With r2SCAN+rVV10, we obtain for manganese tungsten silicide (Mn2WSi) [Fm-3m, #225] a density of 11.32 g/cm^3, an energy relative to competing phases of 112 meV atom⁻¹, a cohesive energy E_c of 5.20 eV per atom and a total density of states (TDOS) at E_F of 0.25 per eV per atom.

With r2SCAN, we obtain for LiZn2Ta2F15 [R-3c] an energy gain on self-trapping of an excess electron of 1.51 eV and an electron polaron level depth (E_CBM − ε_pol) of 3.04 eV.

Measurements on Tc3Si (phase not stated) find a density of 9.822 g/cm³ (X-ray). Calculations on technetium silicide (Tc3Si) [C2/m, #12] with PBEsol yield a density of 10.04 g/cm^3, an energy relative to competing phases of -16 meV atom⁻¹ and a total density of states (TDOS) at E_F of 0.58 per eV per atom.

Calculations on silver cobalt oxide [P6_3/mmc, #194] with r2SCAN+U+rVV10 yield a density of 7.65 g/cm^3 and an energy relative to competing phases of -93 meV atom⁻¹.

Calculations on Cd4ZnSe5 [R3m] with r2SCAN+rVV10 yield a net spin moment of 0.0 μ_B/atom.

Calculations on ThYO3I [P4/nmm, #129] with HSE06 yield a calculated VBM–CBM gap of 4.4 eV.

Calculations on sodium copper oxide (NaCu6O8) [Fm-3m, #225] with r2SCAN+U yield a site magnetic moment (max.) of 0.39 Bohr magnetons, a μ_0M_s of 0.19 T, an absolute value of the spin polarization at E_F of 100 % and an energy by which FM order is favored over the best competing order of 17 meV per magnetic atom.

Calculations on zirconium tantalum carbide (Zr2TaC2) [C2/c, #15] with r2SCAN yield a compression modulus of 190 GPa.

With HSE06 with spin-orbit coupling where it matters, averaged at 300 K, over all directions, we obtain for Mg2ZnBeTe4 [Pmn21] (carriers: holes) a direction-averaged hole mass from HSE06 of 0.63 m_0.

With r2SCAN+rVV10, we obtain for AlGe2VO8 [Cmmm, #65] a ΔE_f of -2.4 eV per atom.

With r2SCAN+rVV10, we obtain for cesium lithium antimonide (CsLi2Sb) [Pmmn, #59] a compression modulus of 18 GPa.

Experimentally, GeO2 (P42/mnm) has a static permittivity of 14.5 (single crystal, in the basal plane, infrared reflectance). With r2SCAN, we obtain for rutile GeO2 [P42/mnm] a static dielectric constant ε_0 of 13.

With HSE06, we obtain for Er3Sb5O12 [I-43m, #217] (remark: 4f levels left out) a calculated VBM–CBM gap of 4.2 eV.

With r2SCAN+rVV10, we obtain for Al3AgAs2Te2 [P-4m2, #115] a compression modulus of 62 GPa.

Calculations on MnP-type zirconium monotelluride with r2SCAN+rVV10 yield a shear modulus μ of 51 GPa and a Young's modulus of 130 GPa.

Calculations on the (111) facet of platinum silicide (PtSi2) [Fm-3m, #225] with PET-MAD yield an E_ads(H2O, molecular) (MLIP energies and geometries) of -0.10 eV.

Calculations on La4BaAs4S [I4/mmm, #139] with r2SCAN+rVV10 yield a cell volume per atom of 30 Å³/atom.

Calculations on Al6ZnAs4S4 [I-4m2, #119] with r2SCAN+rVV10 yield a cell volume per atom of 22 Å³/atom.

With HSE06, we obtain for AcSeF [P4/nmm, #129] a ΔE_f of -3.3 eV per atom.

With r2SCAN, we obtain for vanadium pentoxide [Pnma, #62] (element: O) a mean screening shift of the O 1s core level of 0.82 eV.

With r2SCAN, we obtain for the (210) facet of tantalum tungsten boride (TaW3B4) [Pm, #6] an energy of hydrogen adsorption with the regularized-restored SCAN (r²SCAN) functional of -0.32 eV, a r2SCAN E_ad(NH2) of -0.92 eV and a r2SCAN adsorption energy of H relative to that of NH2 of 0.60 eV.

With r2SCAN+U+rVV10, we obtain for Ti2O3F2 [Cmmm, #65] a shear modulus μ of 70 GPa and a Young's modulus of 186 GPa.

With G0W0@r2SCAN, we obtain for CdZn3P8 [C2] a calculated E_g^G₀W₀ of 2.09 eV.

Calculations on the (010) surface of KIn3Cr2V2Cl12 [C2] with r2SCAN yield a surface energy σ of 0.2 J/m^2.

With r2SCAN, we obtain for the (0001) facet of magnesium titanium nitride (Mg2Ti3N2) [P6_3/mmc, #194] (remark: on (0001), next to Mg) a r2SCAN energy of H2O fragments coadsorbed on neighboring sites of -2.60 eV.

Calculations on the V-W compound VW [Cmmm, #65] with r2SCAN yield a net spin moment of 0.0 μ_B/atom.

Calculations on Ta8RbB2Te8 [Pmn2_1, #31] with r2SCAN yield a net spin moment of 0.0 μ_B/atom.

Calculations on the (0001) facet of vanadium gallium silicide (V3GaSi5) [P3_121, #152] with r2SCAN yield a surface energy σ of 2.1 J/m^2.

With r2SCAN, we obtain for hafnium indium boride (Hf3InB5) [P-6m2, #187] a mean specific surface energy of the Wulff polyhedron of 1.00 J/m^2, a Wulff area ratio A_{hkl}/A_total for the dominant form of 75 % and an equilibrium crystal shape (ECS) elongation of 1.

Calculations on the Cs-Pt-Zn compound CsPt2Zn3 [Cmcm, #63] with r2SCAN yield a shear modulus μ of 22 GPa and a Young's modulus of 60 GPa.

Calculations on NiCrO7Se [P2_1, #4] with r2SCAN+U yield a compression modulus of 35 GPa.

With r2SCAN, we obtain for Bi4TiS8 [F-43m] a ΔE_f of -0.6 eV per atom.